{"formula": "lonsdaleite Si", "case": "+1.6% uniaxial strain along [0001]", "xc": "GFN1-xTB (tight binding)", "remark": "without LO-TO splitting", "highest zone-center phonon frequency [cm-1]": 434, "measured": "unstrained Si (4-layer polytype, P63/mmc): highest zone-centre phonon 516 cm⁻¹ (powder, Raman at room temperature)"}
{"formula": "CdHg3Se4", "sg": "P-43m", "xc": "PBEsol", "remark": "without LO-TO splitting", "highest zone-center phonon frequency [cm-1]": 177}
{"formula": "fluorite-type CoSi₂", "case": "+2.4% uniaxial strain along [111]", "xc": "PBE", "remark": "without LO-TO splitting", "highest zone-center phonon frequency [cm-1]": 330}
{"formula": "wurtzite InN", "xc": "vdW-DF-C09", "remark": "without LO-TO splitting", "highest zone-center phonon frequency [cm-1]": 543, "measured": "InN (F-43m): highest zone-centre phonon 457 cm⁻¹ (film, Raman scattering)"}
{"formula": "rock-salt ScN", "case": "+3% biaxial strain in the (111) plane", "xc": "PBE", "remark": "without LO-TO splitting", "highest zone-center phonon frequency [cm-1]": 235, "measured": "ScN (Fm-3m): highest zone-centre phonon 340.7 cm⁻¹ (film, spectroscopic ellipsometry)"}
{"formula": "zinc-blende InSb", "sg": "F4̄3m, No. 216", "case": "+3% biaxial strain in the (001) plane, other dimensions held", "xc": "PET-OMat-S (machine-learned potential)", "remark": "without LO-TO splitting", "highest zone-center phonon frequency [cm-1]": 148, "measured": "unstrained InSb (zincblende, F-43m): highest zone-centre phonon 179.6 cm⁻¹ (300 K, polarized micro-Raman)"}
{"formula": "ordered In₀.₇₅Ga₀.₂₅Sb", "sg": "P4̄3m, No. 215", "xc": "PBE", "remark": "without LO-TO splitting", "highest zone-center phonon frequency [cm-1]": 183}
{"formula": "Li2RhScO4", "sg": "P-3m1", "xc": "MACE-MPA-0 (machine-learned potential)", "remark": "without LO-TO splitting", "highest zone-center phonon frequency [cm-1]": 826}
{"formula": "Ag₂CuIn₃Sn₂", "sg": "Pm, No. 6", "xc": "PET-OMAD-S (machine-learned potential)", "remark": "without LO-TO splitting", "highest zone-center phonon frequency [cm-1]": 176}
{"formula": "chalcopyrite CuInSe₂", "case": "+1.5% biaxial strain in the (001) plane", "xc": "PET-OMat-S+D3(BJ) (machine-learned potential)", "remark": "without LO-TO splitting", "highest zone-center phonon frequency [cm-1]": 207, "measured": "unstrained CuInSe2 (I-42d): highest zone-centre phonon 212 cm⁻¹ (unpolarised far-infrared reflectivity)"}
{"formula": "ordered Ge₀.₇₅Si₀.₂₅", "sg": "P6̄m2, No. 187", "case": "-1.5% uniaxial strain along [0001]", "xc": "r2SCAN", "remark": "without LO-TO splitting", "highest zone-center phonon frequency [cm-1]": 418}
{"formula": "IrCo₂Ni", "sg": "P4/mmm, No. 123", "case": "at 4 GPa", "xc": "MACE-MPA-0 (machine-learned potential)", "remark": "without LO-TO splitting", "highest zone-center phonon frequency [cm-1]": 238}
{"formula": "NiAg₃", "sg": "Pnnm, No. 58", "xc": "PET-OMat-S (machine-learned potential)", "remark": "without LO-TO splitting", "highest zone-center phonon frequency [cm-1]": 202}
{"formula": "Ga4InAs5", "sg": "R3m", "xc": "PET-OMAD-S (machine-learned potential)", "remark": "without LO-TO splitting", "highest zone-center phonon frequency [cm-1]": 263}
{"formula": "BiSbSe3", "case": "sheet", "xc": "LDA", "remark": "without LO-TO splitting", "highest zone-center phonon frequency [cm-1]": 208}
{"formula": "Rb2AgInF6", "sg": "Fm-3m", "case": "on the lattice of Cs2AgInF6", "xc": "PBEsol", "remark": "without LO-TO splitting", "highest zone-center phonon frequency [cm-1]": 473}